DFT results

Crystal, Space group, System, Functional, Remark, Result, expt.
Lu6ZnSnC2, P4/mmm, -, revPBE, -, theoretical band gap 0.0 eV, -
orthorhombic CoCuSi2, Pmc2_1, ε_biax = +2% in the (001) plane, MACE-MPA-0 (machine-learned potential), -, volume 13 Å³ per atom, -
Mn2Co3Ni3, P4mm, -, DFT-PBE, -, density of states within about 0.2 eV of the Fermi level 1.404 states/eV per atom; spin polarisation near the Fermi level 11.97 %; largest spin moment on one atom 2.797 μB, -
C14 Laves phase Fe2Nb, P6_3/mmc, strained +2.25% in shear between [0001] and [1-100], DFT-PBE, -, density of states within about 0.4 eV of the Fermi level 1.365 states/eV per atom; spin polarisation near the Fermi level -5.46 %; largest spin moment on one atom 1.396 μB; energy relative to the unstrained cell 1.582 meV/atom; shear stress 1.732 GPa, -
Sr2N, R-3m, -, PBE+D3(BJ), -, volume 29 Å³ per atom, -
S4Se2W3, -, 2D form, hybrid DFT (HSE06), -, theoretical smallest direct gap 2.209 eV, -
orthorhombic Al3Ga3NP5, Pmm2, with the lattice vectors of Ga3Al3NAs5, DFT-PBE, -, mean distance to the nearest neighbour 2.384 Å; mean distance from the P site to its 4 nearest neighbours 2.441 Å, -
Zn2SSe, Pmc21, -, DFT-PBEsol, -, volume 21 Å³ per atom, -
Sc2O2Se, I4/mmm, -, SevenNet-0 (machine-learned potential), -, volume 15 Å³ per atom, -
tetragonal ordered Ba0.5Ca0.5ZrO3, P4/mmm, -, PET-MAD-S 1.6 (machine-learned potential), -, volume 14 Å³ per atom, -
orthorhombic CoGe2Ni, Pmc2_1, ε_biax = -1% in the (100) plane, CHGNet 0.3.0 (machine-learned potential), -, "energy relative to the unstrained cell 0.696 meV/atom; mean in-plane stress, positive in tension -0.786 GPa", -
Al2CS, R3m, +2% uniaxial strain along [11-20], PET-OMAD-S (machine-learned potential), without LO-TO splitting, highest zone-center phonon frequency 725 cm⁻¹, -
trigonal C2SiTa, P3m1, ε_biax = +4.5% in the (0001) plane, DFT-PBE, -, strain normal to the (0001) plane -2.787 %, -
hexagonal MoReSe4, P-6m2, -, PBE+D3(BJ), -, lattice constant a 3.262 Å; lattice constant c 12.64 Å; density 8.528 g/cm³; mean distance to the nearest neighbour 2.527 Å, -
Y2PtZn, P4/mmm, -0.5% biaxial strain in the (001) plane, BLYP, -, "density of states within about 0.2 eV of the Fermi level 0.617 states/eV per atom; mean Fermi velocity 4.502 10⁵ m/s; energy relative to the unstrained cell 0.597 meV/atom; mean in-plane stress, positive in tension -0.750 GPa", -
AlIn3As4, Cm, -, SCAN, -, theoretical smallest direct gap 0.431 eV, -
AgInSe2, I4/mcm, -, RPBE, doubtful, density of states within about 0.2 eV of the Fermi level 0.023 states/eV per atom, -
cubic hafnium disulphide (HfS2), Fm-3m, -, optB88-vdW, -, theoretical band gap 0.0 eV, HfS2 (P-3m1): band gap = 1.96 eV (indirect)
monoclinic CrKO7P2, C2, with the lattice vectors of KCrAs2O7, hybrid DFT (HSE06), -, largest spin moment on one atom 2.909 μB, -
palladium (Pd), -, -, DFT-PBE, -, volume 15 Å³ per atom, volume = 14.75 Å³/atom (diffraction)
tetragonal GeP4Si2Zn, I-4, -, MACE-MPA-0 (machine-learned potential), doubtful: it relaxed to a cell whose proportions differ from the given one's by over 8%, volume 20 Å³ per atom, -
1T-platinum diselenide, -, -, r2SCAN+rVV10, -, density of states within about 0.2 eV of the Fermi level 0.198 states/eV per atom, -
monoclinic C7Ta4Ti3, Cm, -, DFT-PBE, doubtful: it includes the strain energy of another functional's geometry, formation energy -0.8 eV per atom, -
trigonal ordered Ta0.5Nb0.5Al5, P312, -, PET-OMAD-S (machine-learned potential), -, volume 16 Å³ per atom, -
orthorhombic C2Li3Sn, Imm2, -, DFT-PBEsol, doubtful: it includes the strain energy of another functional's geometry, formation energy 0.5 eV per atom, -
L12 AgAu3, Pm-3m, -, PET-OMat-S (machine-learned potential), -, bulk modulus 122 GPa, -
V4In2BO, P-3m1, -, PET-OMat-S (machine-learned potential), doubtful: it relaxed to a cell whose proportions differ from the given one's by over 8%, volume 15 Å³ per atom, -
tetragonal Br3HK4, P4/mmm, -, PBE0@PBE, -, theoretical band gap 5.0 eV, -
orthorhombic ordered Ba0.5Sr0.5TaO3, Amm2, -, MACE-MPA-0 (machine-learned potential), -, shear modulus (Hill average) 53.62 GPa; Young's modulus (Hill average) 140.1 GPa; Poisson's ratio (Hill average) 0.307; longitudinal speed of sound in a polycrystal 4.850 km/s; transverse speed of sound in a polycrystal 2.561 km/s; elastic Debye temperature 354.8 K, -
trigonal ordered Ta0.5Nb0.5As0.5P0.5, P3m1, strained +3.6% in shear between [11-20] and [0001], SCAN, -, theoretical band gap 0.0 eV, -
trigonal Co3Cu4Pt, P3m1, ε_biax = +2.4% in the (0001) plane, DFT-PBEsol, -, "density of states within about 0.2 eV of the Fermi level 0.680 states/eV per atom; spin polarisation near the Fermi level -50.04 %; largest spin moment on one atom 1.660 μB; energy relative to the unstrained cell 16.18 meV/atom; mean in-plane stress, positive in tension 8.593 GPa", -
monoclinic N8Si3Zr3, C2, -, DFT-PBEsol, -, volume 12 Å³ per atom, -